Computed values

compound	space group	system	functional	remark	result	expt.
MgZnO2	P3m1	-1.5% biaxial strain in the (0001) plane	SevenNet-l3i5 (machine-learned potential)	-	cell volume per atom 12.1 A^3/atom	-
C15 YPt2	-	-	PET-OMat-S (machine-learned potential)	-	Voigt–Reuss–Hill shear modulus 66.79 GPa; Young's modulus (Voigt–Reuss–Hill average) 175.2 GPa; c11 223.5 GPa; c12 121.0 GPa; c44 79.76 GPa; Poisson's ratio (Voigt–Reuss–Hill average) 0.312	-
GaIn2N3	P-3m1	-	GFN1-xTB (tight binding)	without LO-TO splitting	highest Γ-point phonon frequency 354 cm^-1	-
CaVGeO5	C2/c	-	PBE+U	-	unit cell dimension a 6.762 angstrom; b lattice parameter 8.953 angstrom; c lattice constant 7.135 angstrom; β angle of the conventional unit cell 113.8 °	-
PdCoSi2	P21	-2.4% uniaxial strain parallel to [100]	DFT (LDA)	-	cell volume per atom 11.9 A^3/atom	-
A15 HgZr3	-	-	MACE-MPA-0 (machine-learned potential)	-	cell volume per atom 21.3 A^3/atom	volume = 21.48 Å³/atom (diffraction)
TaMo3S8	P-6m2	-1% biaxial strain in the (0001) plane	r²SCAN+D3(BJ)	-	strain perpendicular to the (0001) plane 0.325 %	-
Nb5HfC5	Cm	-	AM05	doubtful: it includes the strain energy of another functional's geometry	enthalpy of formation -0.75 eV atom⁻¹	-
ScYLa2O6	Pm	-	DFT (PBE)	-	lowest optical-branch frequency at the BZ center (negative for an imaginary mode) 82.74 cm^-1	-
MoWS2Se2	P-6m2	-	GW (G0W0@PBE)	-	calculated bandgap energy 1.06 eV	MoWS2Se2 (alloy, P63/mmc): optical gap = 1.74 eV (nanostructure, UV-Vis absorbance)
Hf5CN4	C2/m	-1% uniaxial strain along [010]	DFT (PBE)	-	longest Hf bond length in the first coordination shell 2.312 angstrom; average lateral strain 0.253 %	-
Co3PtGe2Si2	Pm	under uniaxial strain of +2% in the [001] direction, other dimensions fixed	DFT (PBEsol)	-	mean density of states in a window of roughly ±0.2 eV centred on E_F 0.396 states/eV per atom; ΔE vs. the undeformed cell 4.290 meV atom⁻¹; uniaxial stress (tension positive) 5.411 GPa	-
NaRbH2O2	Pm	(001)-plane biaxial strain: +3%	PBE0	-	calculated bandgap energy 4.81 eV	-
Ti2SrCaO6	P4mm	-	MACE-MPA-0 (machine-learned potential)	-	cell volume per atom 12.2 A^3/atom	-
Ni3Si	Fm-3m	-	DFT (LDA)	-	mean density of states in a window of roughly ±0.2 eV centred on E_F 0.655 states/eV per atom; mean magnitude of the group velocity on the Fermi surface 4.620 10⁵ m/s	-
Co3TaTi2	P4/mmm	-	DFT (PBE)	doubtful: it includes the strain energy of another functional's geometry	enthalpy of formation -0.25 eV atom⁻¹	-